ordered Sc2Se2.5S0.5 in F222, orthorhombic was studied in r2SCAN+rVV10, where its bulk elastic modulus equals 56 GPa. Au3Sr2 in R-3m, rhombohedral was studied in r2SCAN+rVV10, where its bulk elastic modulus equals 39 GPa. TiO in P-62m was studied in DFT (r2SCAN), where its bulk elastic modulus equals 234 GPa. Within DFT-PBEsol, Th2La4Cs2Ge5Se7 in P1, triclinic is found to have a bulk elastic modulus of 36 GPa. Within DFT (r2SCAN), TaReIrAl in F-43m is found to have a bulk elastic modulus of 275 GPa. MoLaO5 in P2_1/c, monoclinic was studied in DFT (r2SCAN), where its bulk elastic modulus equals 47 GPa. Al8DyLi4 in I4/mmm, tetragonal was studied in DFT (r2SCAN), where its bulk elastic modulus equals 64 GPa. Within DFT (r2SCAN), WMg2Ca3Si2O12 in I4_1/acd, tetragonal is found to have a bulk elastic modulus of 124 GPa. Within DFT (r2SCAN), In3Sc4CaBa2O2 in I4/mmm, tetragonal is found to have a bulk elastic modulus of 43 GPa. Hf2Lu4C5 in P-3m1, trigonal was studied in DFT (r2SCAN), where its bulk elastic modulus equals 108 GPa. Within DFT (r2SCAN), Co3Ge in Cmcm, orthorhombic is found to have a bulk elastic modulus of 193 GPa. Ba3CoO5 in I4/mcm was studied in r2SCAN+U, where its bulk elastic modulus equals 78 GPa. Within DFT (r2SCAN), Ti5N6 in Cmme, orthorhombic is found to have a bulk elastic modulus of 243 GPa. Within DFT (r2SCAN), WTa2C3 in P-6m2, hexagonal is found to have a bulk elastic modulus of 353 GPa. barium tetragermanate in P-6c2, hexagonal was studied in DFT (r2SCAN), where its bulk elastic modulus equals 117 GPa. Zr2ScNaS6 in P-31m, trigonal was studied in r2SCAN+rVV10, where its bulk elastic modulus equals 33 GPa. Within DFT-PBEsol, KTa2W2N5 in P-6m2 is found to have a bulk elastic modulus of 260 GPa. Within DFT (r2SCAN), Co3LiB2 in P6/mmm, hexagonal is found to have a bulk elastic modulus of 175 GPa. Within DFT (r2SCAN), Ho3Rh2Si3 in Cmcm is found to have a bulk elastic modulus of 121 GPa. Within r2SCAN+D4, yttrium sesquisulfide in R-3m, rhombohedral is found to have a bulk elastic modulus of 31 GPa. Pt3Co7 in C2/m, monoclinic was studied in DFT (r2SCAN), where its bulk elastic modulus equals 212 GPa. Sc4GeN3 in P6_3/mmc, hexagonal was studied in DFT (r2SCAN), where its bulk elastic modulus equals 162 GPa. Ni7Co2 in P-31m, trigonal was studied in DFT (r2SCAN), where its bulk elastic modulus equals 223 GPa. Sr2CuGa2As3 in P-6m2 was studied in r2SCAN+rVV10, where its bulk elastic modulus equals 62 GPa. Within DFT (r2SCAN), WTa35N18 in Cm, monoclinic is found to have a bulk elastic modulus of 303 GPa. TlFeCO6Se in P31c, trigonal was studied in r2SCAN+U+rVV10, where its bulk elastic modulus equals 51 GPa. Within DFT-PBEsol, Sc2AsS in P63/mmc is found to have a bulk elastic modulus of 98 GPa. Zr5InB8Bi in P3m1 was studied in r2SCAN+rVV10, where its bulk elastic modulus equals 130 GPa. Within DFT (r2SCAN), ordered K0.5Na0.5P in P2_12_12_1, orthorhombic is found to have a bulk elastic modulus of 26 GPa. trigonal BaSi2 in P-3m1 was studied in DFT (r2SCAN), where its bulk elastic modulus equals 55 GPa. In experiments on BaSi2 (Pnma), the bulk modulus is 27.94 GPa (powder, high-pressure X-ray diffraction). Mg5Ag4Ga2 in Pbam was studied in DFT (r2SCAN), where its bulk elastic modulus equals 66 GPa. Sc2BiO2 in I4/mmm, tetragonal was studied in DFT (r2SCAN), where its bulk elastic modulus equals 86 GPa.